Calculated properties

compound; symmetry; theory; remark; result; experiment
orthorhombic CuPtSbS3; P2_12_12_1; r2SCAN+rVV10; -; calculated direct band gap 0.75 eV; -
tetragonal MgC2; P4_2/mnm; HSE06; -; "calculated direct band gap 4.01 eV; mass density 2.10 g/cm³; ΔE vs. competing phases 408 meV/atom"; density = 2.1 g/cm³ (tetragonal)
monoclinic ordered Hf0.25Ti0.75O2; P2; HSE06; -; "calculated direct band gap 4.41 eV; calculated band gap including spin-orbit coupling 4.40 eV; mass density 5.85 g/cm³; ΔE vs. competing phases 38 meV/atom"; -
orthorhombic Sr3Cr2O5; Immm; HSE06; -; calculated direct band gap 2.25 eV; -
hexagonal Sr3Nb3Mo4Se14F3; P-6; HSE06; -; calculated direct band gap 1.50 eV; -
orthorhombic BaSrZnTe3; Pnma; r²SCAN; -; calculated direct band gap 1.89 eV; -
monoclinic Zn2Be11S12; C2/c; HSE06; -; calculated direct band gap 1.30 eV; -
monoclinic BaS7; C2; HSE06; -; "calculated direct band gap 2.73 eV; calculated band gap including spin-orbit coupling 2.73 eV"; -
SnTe; R3m; HSE06; -; "calculated direct band gap 0.49 eV; calculated band gap including spin-orbit coupling 0.36 eV"; "SnTe (phase not stated): band gap = 0.3 eV (4 K, approximate); SnTe (rock salt, Fm-3m): band gap = 0.18 eV"
zinc-blende GaAs; F-43m; HSE06+D3; -; "calculated direct band gap 1.61 eV; calculated band gap including spin-orbit coupling 1.49 eV; mass density 5.44 g/cm³; ΔE vs. competing phases -423 meV/atom"; band gap = 1.43 eV (bulk), band gap = 1.42 eV (sphalerite, 298 K), density = 5.32 g/cm³ (cubic, 298 K)
spinel MnIn2O4; -; r2SCAN+U; -; calculated direct band gap 1.51 eV; -
HoCo3O6; C2/m; HSE06; 4f levels left out; calculated direct band gap 4.24 eV; -
orthorhombic AlAsO4; Cmmm; r²SCAN; -; "calculated direct band gap 2.32 eV; calculated band gap including spin-orbit coupling 2.33 eV"; -
AgNiCoO4; P-1; r²SCAN; -; calculated direct band gap 0.44 eV; -
monoclinic Y3AgCuAuTe6; Cm; HSE06; -; "calculated direct band gap 1.01 eV; mass density 6.35 g/cm³; ΔE vs. competing phases 43 meV/atom"; -
tetragonal Pt2OS; P-4m2; r²SCAN; -; calculated direct band gap 0.38 eV; -